Computed values

hexagonal NaCuSe (P6̄m2) by vdW-DF => volume 22.5 Å³/atom; vs experiment: NaCuSe (P4/nmm): volume 19.11 Å³/atom (diffraction)
TiAg2Ga (P63/mmc) by HSE06 => calculated band gap 0.00 eV